GW (G₀W₀@PBEsol) run on Cd4SSe3 (space group P-43m) finished: computed band gap = 1.32 eV
B3LYP run on beta-PbO2 (space group P42/mnm), -1.5% uniaxial strain along [100] (remark: doubtful) finished: computed band gap = 0.16 eV [expt.: unstrained PbO2 (β, P42/mnm): optical gap 1.7 eV]
DFT (r2SCAN) run on InN4ScY2 (space group P4/mmm) finished: computed band gap = 0.23 eV
hybrid DFT (HSE06) run on cubic HgTe (space group F-43m), uniaxial [111] strain of +1% finished: computed band gap = 0.00 eV [expt.: unstrained HgTe (zincblende, F-43m): band gap 0.0 eV (298 K, zero-gap, direct)]
DFT (r2SCAN) run on As2GaIn2N (space group P3m1) finished: computed band gap = 0.00 eV
MN15 run on Sn2Bi2STe4 (space group R3m) finished: computed band gap = 1.58 eV
HISS run on AlLaSe2 (space group Pmn21) finished: computed band gap = 1.83 eV
PBEsol+DMFT run on C3VZr2 (space group P4/mmm), in the Ta2VC3 lattice finished: computed band gap = 0.00 eV
hybrid DFT (HSE06) run on GePd3Pt3Si2 (space group P-6) finished: computed band gap = 0.00 eV
hybrid DFT (HSE06) run on 2H-Te2W finished: computed band gap = 1.26 eV [expt.: Te2W (1T', 6-layer polytype): band gap 0.06 eV (quantum spin Hall monolayer on bilayer graphene/6H-SiC, ARPES)]
OFR2 run on I3InNa2 (space group Immm) finished: computed band gap = 2.28 eV
hybrid DFT (HSE06) run on O4RhScZn (space group Imma), ε_biax = +1.5% in the (100) plane finished: computed band gap = 2.57 eV
optB88-vdW run on In2S3 (space group C2/m), in the Sc2S3 lattice finished: computed band gap = 0.66 eV [expt.: unstrained In2S3 (β, I41/amd): band gap 2.0 eV (direct)]
PBEsol+DMFT run on Cd2Ti3 (space group R-3m), in the Ti3Al2 lattice finished: computed band gap = 0.00 eV
DFT (PBEsol) run on Hf4Mg3Zr2 (space group P-1) finished: computed band gap = 0.00 eV
PBEsol+DMFT run on anti-CdI2-type OTi2 (space group P-3m1), [11-20]–[1-100] shear strain: +1.5% finished: computed band gap = 0.00 eV
hybrid DFT (HSE06) run on AuCdNaS2 (space group P3m1) finished: computed band gap = 0.00 eV
GLLB-SC run on CN2Zn (space group R-3m) finished: computed band gap = 3.57 eV [expt.: CN2Zn (I-42d): band gap 4.32 eV (indirect gap)]
HSEsol run on C2Fe2La (space group Fmmm) finished: computed band gap = 0.00 eV
N12 run on BaCuAs2 (space group R-3m) finished: computed band gap = 0.00 eV
TASK run on B1 BaO, ε_biax = -0.5% in the (001) plane finished: computed band gap = 3.29 eV [expt.: unstrained BaO (rocksalt, Fm-3m): band gap 4.0 eV]
MS2 run on Al4IrNi2Rh (space group Pmm2) finished: computed band gap = 0.00 eV
DFT (LDA) run on Sn3GeO8 (space group P-4m2) finished: computed band gap = 1.02 eV
HSEsol run on In4P3Sb (space group R3m), in the In4As3Sb lattice finished: computed band gap = 0.00 eV